InTiF5 (Imm2), (010) surface, 8.9 Å film by HSE06 -> calculated minimum direct band gap 3.304 eV
delafossite CuO₂Sc (R3̄m), (112̄0) facet, t_film = 8.0 Å by PBEsol -> calculated minimum direct band gap 2.188 eV [experiment: bulk CuO2Sc (3-layer polytype, R-3m): optical gap = 3.88 eV (powder, UV-vis absorption spectra)]
CuHfNS (R3̄m), (112̄0) facet, t_film = 9.0 Å by HSE12 -> calculated minimum direct band gap 2.283 eV
AgBiSe₃Sr (P2₁/m) by HISS+SOC -> calculated minimum direct band gap 1.127 eV, direction-averaged hole mass m_h (harmonic mean) 0.816 mₑ
Cu₂MgSe₄Sn (Pmn2₁), (110) facet, t_film = 10.6 Å by PBEsol -> calculated minimum direct band gap 0.669 eV
GeInS₃ (P3̄1m), two-dimensional (2D) nanosheet, 2 layers thick by MS0 -> calculated minimum direct band gap 2.497 eV
As₅Ga₆P (Cm), (010) facet, t_film = 17.9 Å by r2SCAN -> calculated minimum direct band gap 1.361 eV
GeTe (P4/m), (100) facet, t_film = 11.1 Å by PBEsol -> calculated minimum direct band gap 0.898 eV